formula  space group  case  method  remark  result  measured
NiPtFe6  #123  biaxial ε_∥ = -1.5%, (110) plane  MACE-MPA-0 (machine-learned potential)  -  mean atomic volume 12 Å³ per atom  -
Hg6Si2O7  #12  -0.5% [010] uniaxial strain  DFT (PBEsol)  -  calculated VBM–CBM gap 1.5 eV  -
4H-ZnS  #186  -  HSE06@PBE  -  calculated direct band gap 3.182 eV  band gap = 3.85 eV (4H)
Ca3MnO4  C2/m  -  rigid-ion Morse (force field)  -  mean atomic volume 13 Å³ per atom  -
MgO  #216  -  revPBE  -  ΔH_f -2.5 eV/atom  MgO (Fm-3m): formation enthalpy = -601.6 kJ/mol, or -3.118 eV/atom (298 K, microcrystal)
SnPt2  #194  at 20 GPa  r2SCAN meta-GGA  -  mean atomic volume 16 Å³ per atom  -
TiZrBa2O6  #225  -  DFT (PBE)  doubtful  wavenumber of the lowest-lying optical phonon at the Brillouin zone centre (negative if imaginary) 83.97 cm-1  -
MgGeSe2  -  two-dimensional crystal  DFT (PBEsol)  -  ΔH_f -0.4 eV/atom  -
MoReS2Te2  #156  biaxial ε_∥ = +1.6%, (0001) plane  PBE+D3(BJ)  -  (0001) out-of-plane strain -1.103 %  -
NiCr2Se4  Fd-3m  -1.5% uniaxial strain along [001]  DFT (PBE)  doubtful  near-Fermi-level density of states (DOS, window half-width ≈ 0.4 eV) 0.547 states/eV per atom; spin polarization near the Fermi level 56.31 %; largest on-site spin moment 2.775 Bohr magnetons; strain-induced change in total energy 0.719 meV per atom; σ (uniaxial, tension positive) -0.792 GPa  -
BaSrZrTiO6  Pmm2  -  DFT-LDA  -  mean atomic volume 13 Å³ per atom  -
NbVLi2O6  #83  -  SevenNet-l3i5 (machine-learned potential)  without LO-TO splitting  highest-frequency Γ mode without LO–TO splitting 824 cm-1  -
cubic VSrO3  -  magnetic ordering: ferromagnetic  RPBE  doubtful: it includes the strain energy of another functional's geometry  ΔH_f -2.5 eV/atom  -
ZrHfS4  #1  -  HSE06 hybrid DFT  -  calculated VBM–CBM gap 1.6 eV  -
Ga2InScO6  #146  75% unlike-species pairs, R3 ordering  DFT (PBE)  doubtful: it includes the strain energy of another functional's geometry  total energy with respect to the R3 configuration with 25% unlike-atom pairs 13.64 meV per atom  -
Ti2ZrN3  #12  -  DFT-LDA  -  near-Fermi-level density of states (DOS, window half-width ≈ 0.4 eV) 0.395 states/eV per atom  -
ZrCl4  #13  -3% [010] uniaxial strain  PBE+D3(BJ)  doubtful  average electron effective mass 3.03 m_0  -
Mo3W4  #42  -  PET-MAD-S 1.6 (machine-learned potential)  -  wavenumber of the lowest-lying optical phonon at the Brillouin zone centre (negative if imaginary) 52.49 cm-1  -
Zr3Hf2N5  #166  -  PET-OMAD-S (machine-learned potential)  without LO-TO splitting  highest-frequency Γ mode without LO–TO splitting 556 cm-1  -
CsCl-type AgBr  #221  -  r²SCAN+D3(BJ)+SOC  -  ΔH_f -0.4 eV/atom  AgBr (NaCl type, Fm-3m): formation enthalpy = -100 kJ/mol, or -0.518 eV/atom
Al2GaAs3  #44  -  optB88-vdW  -  calculated direct band gap 1.365 eV  -
SbBP2  #156  at 3 GPa  DFT (PBEsol)  -  near-Fermi-level density of states (DOS, window half-width ≈ 0.4 eV) 0.291 states/eV per atom  -
ReSnS4  #74  -  MACE-MPA-0 (machine-learned potential)  -  mean atomic volume 22 Å³ per atom  -
GaAlB2N4  Amm2  +1% uniaxial strain along [100]  GW (G0W0 from PBE)  -  calculated VBM–CBM gap 4.5 eV  -
NbZrS2Te2  -  sheet, +1.2% biaxial strain in its plane  r²SCAN+rVV10  -  calculated VBM–CBM gap 0.0 eV  -
CsBiO2  C2/c  on the lattice of RbBiO2  AM05  without LO-TO splitting  highest-frequency Γ mode without LO–TO splitting 517 cm-1  -
SnSi3  #115  +5.4% [100]/[001] shear strain  DFT (PBEsol)  -  strain-induced change in total energy 11.91 meV per atom; stress in shear 3.042 GPa  -
CoF2  #136  -  DFT (PBEsol)  -  wavenumber of the lowest-lying optical phonon at the Brillouin zone centre (negative if imaginary) 76.28 cm-1  -
ZnHgSeTe  #160  -1% [0001] uniaxial strain  MACE-MPA-0 (machine-learned potential)  without LO-TO splitting  highest-frequency Γ mode without LO–TO splitting 187 cm-1  -
beta-AlLi  #227  -  DFT (PBEsol)  -  elastic modulus C44 57.29 GPa; melting point 848.5 K; Poisson's ratio (Voigt–Reuss–Hill average) 0.214; polycrystalline P-wave velocity 7.368 km/s; polycrystalline transverse sound velocity 4.445 km/s; θ_D from elastic constants 583.3 K  melting point = 973 K
SnCdO2  #129  -  rSCAN  doubtful: it includes the strain energy of another functional's geometry  ΔH_f -1.1 eV/atom  -
MoRb2O4  #227  -  r2SCAN meta-GGA  -  directional harmonic mean hole mass ⟨1/m_h*⟩⁻¹ 3.038 m_0  -